DFT results

Formula, Space group, Functional, Remark, Result, observed
Ti3O4, I4/mmm, r2SCAN meta-GGA, -, bulk modulus 233 GPa, -
"film of tetragonal Ba2SnO4(001) on cubic Ge(110), lattice match 3", -, r²SCAN+rVV10 with HSE06 band edges, -, valence band step from Ge to Ba2SnO4 -2.66 eV; conduction band step from Ge to Ba2SnO4 1.09 eV, -
cubic Fe3Si(110) deposited on hexagonal LaCu2(10-10), -, r²SCAN+rVV10, -, ideal work of separation 3.02 J m⁻²; shortest distance across the interface 2.28 Å; work function of Fe3Si minus that of LaCu2 0.742 eV, -
ML GaS/Zn(0001), -, r²SCAN+rVV10 with HSE06 band edges, "this method failed a lab check: a barrier's change between two contacts, against spectra", Schottky barrier to the conduction band 0.653 eV; Schottky barrier to the valence band 2.62 eV, -
P21/c NdS2(100) on P63/mmc WSe2(0001), -, r²SCAN+rVV10, -, ideal work of separation 0.315 J m⁻²; shortest distance across the interface 3.58 Å; dipole potential step across the interface 0.0653 eV, -
monoclinic As2Se3(010) deposited on rhombohedral BaSnF6(01-12), -, r²SCAN+rVV10, -, ideal work of separation 0.225 J m⁻²; shortest distance across the interface 2.74 Å; dipole potential step across the interface -0.101 eV, -
film of cubic ZnS(110) on cubic ScNiSb(110), -, r²SCAN+rVV10 with HSE06 band edges, -, valence band step from ScNiSb to ZnS -2.20 eV; conduction band step from ScNiSb to ZnS 0.848 eV, -
hexagonal Zr(0001) deposited on cubic SiGe(110), -, r²SCAN+rVV10, -, shortest distance across the interface 2.64 Å; dipole potential step across the interface -0.383 eV, -
Pm-3m CoAl(110) on F-43m AlAs(110), -, r²SCAN+rVV10, -, shortest distance across the interface 2.41 Å; dipole potential step across the interface 0.834 eV, -
film of cubic SrTiO3(100) on cubic Cu3NbSe4(100), -, r²SCAN+rVV10 with HSE06 band edges, -, valence band step from Cu3NbSe4 to SrTiO3 -1.21 eV; conduction band step from Cu3NbSe4 to SrTiO3 -0.0279 eV, -
junction between Sr0.5Ca0.5TiO3 and KTa0.5Sb0.5O3 (substrate: KTa0.5Sb0.5O3(001)), -, a dielectric-dependent hybrid + SOC, -, valence band step from KTa0.5Sb0.5O3 to Sr0.5Ca0.5TiO3 0.760 eV; calculated energy gap of Sr0.5Ca0.5TiO3 3.61 eV; calculated energy gap of KTa0.5Sb0.5O3 5.05 eV, -
Pm-3m Pd3Sn(110) on Pnma NiSi(001), -, r²SCAN+rVV10, -, ideal work of separation 3.69 J m⁻²; shortest distance across the interface 2.34 Å; work function of Pd3Sn minus that of NiSi -0.275 eV, -
"Fm-3m Au(111) on R-3m Tl2O(0001), fit 2", -, r²SCAN+rVV10 with HSE06 band edges, this method failed a lab check: a barrier's change between two metals on one substrate, Schottky barrier to the conduction band -0.0933 eV; Schottky barrier to the valence band 1.06 eV, -
I4/mmm Ba2ZrO4(110) on Pbca HfO2(010), -, r²SCAN+rVV10 with HSE06 band edges, -, valence band step from HfO2 to Ba2ZrO4 0.835 eV; conduction band step from HfO2 to Ba2ZrO4 -0.564 eV, -
film of rhombohedral Al2O3(0001) on rhombohedral NaBiO3(0001), -, r²SCAN+rVV10 with HSE06 band edges, -, valence band step from NaBiO3 to Al2O3 1.26 eV; conduction band step from NaBiO3 to Al2O3 6.83 eV, -
"cubic Cu(110) deposited on tetragonal CdSnP2(110), lattice match 2", -, r²SCAN+rVV10, this method failed a lab check: work of separation, ideal work of separation 2.01 J m⁻², -
film of rhombohedral RbHoS2(10-14) on trigonal SnS2(0001), -, r²SCAN+rVV10 with HSE06 band edges, 4f levels left out, valence band step from SnS2 to RbHoS2 1.74 eV; conduction band step from SnS2 to RbHoS2 2.61 eV, -
Fm-3m BaF2(110) on F-43m TiPtSn(110), -, r²SCAN+rVV10 with HSE06 band edges, -, valence band step from TiPtSn to BaF2 -4.88 eV; conduction band step from TiPtSn to BaF2 2.75 eV, -
1L-MoTe2/1L-Bi2Te2Se, -, HSE06 with r²SCAN's spin-orbit shift, "unreliable, as it has next to no gap", calculated energy gap of MoTe2 1.37 eV, -
orthorhombic TaB(010) deposited on rhombohedral NaTlO2(10-11), -, r²SCAN+rVV10, this method failed a lab check: work of separation, ideal work of separation 4.46 J m⁻², -
trigonal Ti2O(01-11)/cubic InP(110) stack, -, r²SCAN+rVV10 with HSE06 band edges, this method failed a lab check: a barrier's change between two metals on one substrate, Schottky barrier to the conduction band 0.285 eV; Schottky barrier to the valence band 1.10 eV, -
ScFe6Ga6, Immm, r2SCAN meta-GGA, -, atomic volume 13.8 A^3/atom, volume = 13.99 Å³/atom (diffraction)
Pmc21 ScAlN2(010) [wurtzite (10-10)] on P-4m2 InGaAs2(100) [zincblende (110)], -, r²SCAN+rVV10, -, ideal work of separation 1.22 J m⁻²; shortest distance across the interface 2.19 Å; dipole potential step across the interface -2.13 eV, -
"Im-3m Mo(110) on I4/mmm Na4OI2(001), fit 2", -, r²SCAN+rVV10 with HSE06 band edges, this method failed a lab check: a barrier's change between two metals on one substrate, Schottky barrier to the conduction band 1.07 eV; Schottky barrier to the valence band 2.65 eV, -